Within lattice dynamics at Γ (perturbation theory in HSE06, with r²SCAN's k-mesh correction), orthorhombic perovskite NaTaO$_{3}$ [No. 62] is found to have a lowest optical phonon frequency ω$_{opt}$(Γ) of 55 cm⁻¹ and a maximum zone-center phonon frequency without the nonanalytic correction of 966 cm⁻¹. The (221) facet of ZrB$_{4}$ [No. 127] was studied in r²SCAN+rVV10, where its γ$_{surf}$ equals 1.5 J/m2. Within DFT-r2SCAN, the (201) facet of Ti$_{3}$Ge$_{2}$ [No. 127] is found to have an electron work function of 4.4 eV. LiYNi$_{2}$Ge$_{2}$ [No. 164] was studied in DFT-r2SCAN, where its enthalpy of formation equals -0.6 eV per atom. Ge$_{2}$TeSe [No. 26] was studied in r²SCAN+D4, where its enthalpy of formation equals -0.1 eV per atom. Within DFT-r2SCAN, Ba$_{2}$GdInSe$_{5}$ [No. 36] is found to have a largest atomic magnetic moment of 6.98 Bohr magnetons, a spontaneous magnetization of 0.00 T and an energy gain of the FM state over the most stable alternative spin configuration of -1 meV per magnetic atom. KLiO [I4/mmm] was studied in r²SCAN+rVV10, where its cell volume per atom equals 19 Å³ per atom. Within the study of a defect (r²SCAN, against HSE06's band edges), a Mg$_{\mathrm{Ga}}$ center in CuCdGaS$_{3}$ [No. 8] is found to have a defect formation energy for a midgap Fermi level, minimized over the allowed atomic chemical potentials of 0.14 eV and a ΔH$_{f}$ of the defect at E$_{F}$ = E$_{VBM}$ + E$_{g}$/2 on its energetically preferred site, in its most favorable growth limit of 0.14 eV. Within DFT-HSE06, GaGeSbO6 [P42nm] is found to have a cell volume per atom of 10 Å³ per atom. Within r²SCAN+rVV10, the (001) facet of scheelite-type ZrGeO$_{4}$ is found to have a semilocal electron affinity χ = E$_{vac}$ − E$_{C}$ of 3.36 eV and an ionisation energy I at the semilocal level of 7.97 eV. Within DFT-r2SCAN, Sr2Ru3O10 [P-1] is found to have a calculated VBM–CBM gap of 0.4 eV. Within DFT-r2SCAN, SrWN$_{3}$ [No. 12] is found to have a magnetization M of 0.0 μ_B/atom. The (010) surface of AgCd2GaS4 [Pmn21] was studied in DFT-r2SCAN, where its γ$_{surf}$ equals 0.4 J/m2. Bi$_{4}$Sb$_{2}$S$_{9}$ [No. 15] was studied in r²SCAN+rVV10, where its cell volume per atom equals 28 Å³ per atom. An Al$_{\mathrm{i}}$ center in TiGeTe$_{6}$ [No. 12] was studied in the study of a defect (r²SCAN+rVV10, against HSE06's band edges), where its defect formation energy for a midgap Fermi level, minimized over the allowed atomic chemical potentials equals 1.53 eV and its ΔE$_{f}$ of the interstitial (E$_{F}$ at mid-gap, μ of the pure element) equals 0.26 eV. Pd$_{2}$ZrGe [No. 194] was studied in DFT-r2SCAN, where its density equals 9.18 g cm⁻³, its formation energy ΔE$_{cp}$ relative to the most competing phases equals 138 meV atom⁻¹, its cohesion energy equals 5.15 eV per atom and its electronic density of states at the Fermi level N(E$_{F}$) equals 0.74 per eV per atom. BaSm2PtO5 [P4/mbm] was studied in DFT-r2SCAN, where its cell volume per atom equals 15 Å³ per atom. Measurements on it find a volume of 14.64 Å³/atom (diffraction). Within an optimally tuned hybrid (PBE-based, with a spin-orbit correction), PbTi(BO$_{3}$)$_{2}$ [No. 148] is found to have a calculated band gap indirectness (E$_{dir}$ − E$_{g}$) from the optimally tuned hybrid of 0.20 eV. The (100) surface of Pt3SnBi2 [Cmcm] was studied in RPBE (remark: on (100), next to Bi and Pt), where its dissociative adsorption barrier of gas-phase O$_{2}$ (RPBE) equals 0.59 eV, its O$_{2}$ dissociation TS energy (RPBE) equals 0.59 eV and its RPBE dissociative adsorption energy of O$_{2}$ (adjacent fragments) equals -1.01 eV. CuV2O6 [P-1] was studied in r²SCAN+U, where its density equals 3.93 g cm⁻³ and its formation energy ΔE$_{cp}$ relative to the most competing phases equals -7 meV atom⁻¹. Within DFT-r2SCAN, the (10$\bar{1}$1) facet of Ti$_{13}$Co$_{8}$Al$_{9}$ [No. 160] (remark: on the first side of (10−11), N next to Ti, H to Co and Ti) is found to have an E$_{a}$(NH$_{3}$* dissociation, r2SCAN) of 0.57 eV, an E$_{ads}$(dissociated NH$_{3}$, adjacent fragments, r2SCAN) of -2.10 eV and a r2SCAN transition-state energy for NH$_{3}$ dissociation of -0.759 eV. Within DFT-HSE06, K4GeSe4 [P-43n] is found to have a calculated VBM–CBM gap of 3.2 eV. As measured, K4GeSe4 (cubic) has a band gap of 2.46 eV. The (01$\bar{1}$2) facet of delafossite-type CuTaN$_{2}$ was studied in r²SCAN+rVV10 (remark: the crystal distorts in a learned potential), where its semilocal electron affinity χ = E$_{vac}$ − E$_{C}$ equals 4.37 eV and its ionisation energy I at the semilocal level equals 5.08 eV. Within DFT-r2SCAN, MnRh$_{5}$Zn$_{6}$ [No. 71] is found to have a degree of current spin polarization (negative when minority-spin dominated) of 0.00 %, a smallest principal value of the plasma frequency tensor of 3.93 eV, a maximum directional plasma frequency ω$_{p}$,max of 4.45 eV, a ρ$_{0λ}$ of 17.0 10⁻¹⁶ Ω m², a best-axis ρλ product of 15.2 10⁻¹⁶ Ω m² and a ρ$_{0λ}$ along the worst transport axis of 19.1 10⁻¹⁶ Ω m².